| crystal | symmetry | theory | E_form [eV per atom] | observed |
|---|---|---|---|---|
| ScRhAl₂ | Cmcm, No. 63 | PBEsol | -0.80 | - |
| Li2W4O8I3Br7 | P-1 | r²SCAN+rVV10 | -1.51 | - |
| Ba₄Zr₃TeO₁₂ | Im3̄m, No. 229 | r2SCAN | -3.14 | - |
| magnesium dimolybdate (MgMo₂O₇) | Pa3̄, No. 205 | r2SCAN | -2.31 | - |
| sulvanite-type copper vanadium selenide | - | r²SCAN+rVV10 | -0.55 | - |
| Mn2Al3Ge | C2 | r2SCAN | -0.15 | - |
| TiTaO₃N | P2₁, No. 4 | r²SCANh | -2.73 | - |
| yttrium heptatantalate (YTa₇O₁₉) | P6̄c2, No. 188 | r2SCAN | -3.20 | - |
| Zr₆Al₅C₉ | P6₃/mmc, No. 194 | r²SCAN+rVV10 | -0.71 | - |
| KInBr₂ | P2₁/m, No. 11 | r²SCAN+rVV10 | -1.30 | - |
| Ti₂Fe₂Ir₂ZnSi | R3̄m, No. 166 | r2SCAN | -0.61 | - |
| dilithium oxalate (Li₂C₂O₄) | P2₁/c, No. 14 | r2SCAN | -1.71 | formation enthalpy = -1375 kJ/mol (powder, 298.15 K, solution calorimetry) |
| tantalum(IV) carbide (TaC) | P6₃/mmc, No. 194 | r²SCAN+rVV10 | -0.70 | TaC (phase not stated): formation enthalpy = -144.1 kJ/mol (single crystal, 298.15 K, extrapolated to x = 1 from TaC_x data, oxygen bomb calorimetry) |
| SnGeTe₂ | R3m, No. 160 | HSEsol | -0.16 | - |
| MgCo₂Ti₉I₆ | Pmm2, No. 25 | r2SCAN | -0.53 | - |
| Cu2Se | P21/c | r²SCAN+rVV10 | -0.12 | formation enthalpy = -59.31 kJ/mol (powder, 298.15 K, calorimetry) |
| KNaCaHgBiP | Pmc2₁, No. 26 | r²SCAN+rVV10 | -0.63 | - |
| Li₆Ag₃Sn | P4/mmm, No. 123 | r2SCAN | -0.18 | - |
| Ba7(O2)8 | I4/mmm | r²SCAN+rVV10 | -1.91 | - |
| LaAlS₃ | Pnma, No. 62 | r2SCAN | -1.88 | - |
| UCo | I2₁3, No. 199 | r2SCAN | -0.13 | - |
| TiRuZnSi | F4̄3m, No. 216 | r2SCAN | -0.43 | - |
| HfFe | Pm3̄m, No. 221 | r2SCAN | -0.14 | - |
| rocksalt lutetium monotelluride | Fm3̄m, No. 225 | r2SCAN | -1.23 | - |